Simulation summary

Compound & Symmetry & System & experimental value & Theory & Remark & Result \\
\hline
KAuBr$_3$(100) surface & C2/m, no. 12 & 21.5 Å thick film & - & optB88-vdW & - & calculated lowest direct bandgap 0.641 eV \\
BaTiNiAs$_2$ & - & (100)-cut slab, ~12 Å thick, outermost Ti replaced by Hf & - & DFT-HSE06 & doubtful & calculated lowest direct bandgap 0.637 eV \\
Y$_4$N$_2$STe$_2$(110) surface & C2/m, no. 12 & 11.1 Å thick film & - & DFT-HSE06 & - & calculated lowest direct bandgap 2.417 eV \\
InAl$_2$NP$_2$ & I-4m2, no. 119 & - & - & HISS & - & calculated lowest direct bandgap 1.469 eV; orientationally averaged effective hole mass (harmonic average) 0.318 m₀ \\
m-hafnium oxide(100) surface & - & 5.0 Å thick film & bulk HfO2 (monoclinic, P21/c): smallest direct gap = 5.61 eV (powder, 300 K, diffuse reflectance) & DFT-HSE06 & - & calculated lowest direct bandgap 5.272 eV \\
TlHfSe$_2$Cl(010) surface & P2$_1$/m, no. 11 & 11.3 Å thick film & - & r²SCAN+rVV10 & - & calculated lowest direct bandgap 1.941 eV \\
KCO$_2$H(100) surface & Cmcm, no. 63 & 8.8 Å thick film & - & HISS & - & calculated lowest direct bandgap 7.061 eV \\
silver fluoride(10-10) surface & P6$_3$/mmc, no. 194 & 7.9 Å thick film & bulk AgF (Fm-3m): smallest direct gap = 4.63 eV (single crystal, direct transition at zone centre) & HSE12 & - & calculated lowest direct bandgap 2.123 eV \\
KGeF$_3$ & - & (100)-cut slab, ≈14-Å-thick layer, indices in the ordered crystal's lattice basis & - & HISS & - & calculated lowest direct bandgap 4.935 eV \\
potassium hexahydridosilicate & P-3m1, no. 164 & - & - & PBEsol+D3(BJ) & - & calculated lowest direct bandgap 1.798 eV \\
Rb$_4$Au$_2$O(010) surface & C2/m, no. 12 & 8.7 Å thick film & - & DFT-PBEsol & - & calculated lowest direct bandgap 1.062 eV \\
Mg2HfO4 & C2/m & (100) surface, 15.8 Å film & - & r²SCAN+rVV10 & - & calculated lowest direct bandgap 4.570 eV \\